Computed values

Formula & Symmetry & System & Functional & Remark & Result & observed \\
\hline
Nb$_{4}$P$_{2}$O & P$\bar{6}$m2, no. 187 & under an applied pressure of 8 GPa & rSCAN & - & computed E$_{g}$ 0.00 eV & - \\
ordered CdSe$_{0.5}$Te$_{0.5}$ & Ima2, no. 46 & - & PET-MAD-S 1.6+D3(BJ) (machine-learned potential) & - & mean atomic volume 31.4 Å³ per atom & - \\
RbW$_{2}$O$_{6}$ & Fd$\bar{3}$m, no. 227 & +0.8% (001) biaxial strain & DFT-LDA & doubtful: the average over energy may be far from the value at the Fermi level itself, and can even change the other way & N(E) within ~0.4 eV of E$_{F}$ 0.502 states/eV per atom & - \\
Au$_{2}$HgPb & P$\bar{6}$m2, no. 187 & under an applied pressure of 0.5 GPa & DFT-LDA & doubtful & lattice parameter c 16.57 Å & - \\
InGa$_{2}$PSb$_{2}$ & I$\bar{4}$m2, no. 119 & - & DFT (r2SCAN) & - & elastic stiffness coefficient c$_{33}$ 91.43 GPa; elastic stiffness coefficient c$_{44}$ 39.24 GPa; Poisson's ratio ν$_{H}$ in the Hill approximation 0.264; empirically predicted hardness H$_{V}$ 4.924 GPa; longitudinal wave speed c$_{L}$ in a polycrystal 4.383 km s⁻¹; shear sound speed (polycrystalline) 2.482 km s⁻¹ & - \\
Ga3In2P5 & R3m & - & PET-OMAD-S (machine-learned potential) & - & min. optical phonon freq. at Γ (imag. as negative) 40.16 1/cm & - \\
Fe$_{2}$PtPd$_{2}$Ni$_{3}$ & Pmm2, no. 25 & - & PET-OMat-S (machine-learned potential) & - & shear modulus (VRH average) 79.71 GPa; E$_{Hill}$ 196.0 GPa & - \\
bcc Fe & Im-3m & - & DFT-LDA & - & θ$_{D}$ from the mean sound velocity 554.4 K & Debye temperature 453 K (calorimetric, fit to whole heat capacity curve) \\
Ba$_{2}$ZrTiO$_{6}$ & Amm2, no. 38 & (100) plane strained biaxially by +2%, remaining dimensions unchanged & rigid-ion Morse (force field) & without LO-TO splitting & maximum zone-center phonon frequency (no LO-TO splitting) 762 1/cm & - \\
ordered Hf$_{0.5}$Ti$_{0.5}$O$_{2}$ & Pc, no. 7 & uniaxially strained by +1.2% along [010] & DFT (PBE) & - & E$_{strain}$ 0.835 meV atom⁻¹; axial stress under uniaxial loading (tensile positive) 2.198 GPa & - \\
CsLiNiF6 & F-43m & - & mBJ & - & CBM effective mass 7.57 mₑ & - \\
6H-SiC & - & - & GLLB-SC & - & directionally averaged hole effective mass (harmonic mean) 0.615 mₑ & hole mass 1 m_e (6H) \\
PtCd3Se3Te & P4/mmm & - & DFT (PBEsol) & - & mean atomic volume 21.9 Å³ per atom & - \\
ilmenite-type MgSiO$_{3}$ & - & -3% (0001) biaxial strain & rigid-ion Morse (force field) & - & mean atomic volume 8.8 Å³ per atom & unstrained MgSiO3 (R-3): volume 8.75 Å³/atom (diffraction) \\
HfTaC$_{2}$ & Pm, no. 6 & [001]–[010] shear strain: +3% & DFT (r2SCAN) & - & N(E) within ~0.4 eV of E$_{F}$ 0.235 states/eV per atom; E$_{strain}$ 7.883 meV atom⁻¹; τ 7.193 GPa & - \\
Si$_{7}$C & Amm2, no. 38 & -3.6% (001) biaxial strain & GFN1-xTB (tight binding) & - & computed E$_{g}$ 0.00 eV & - \\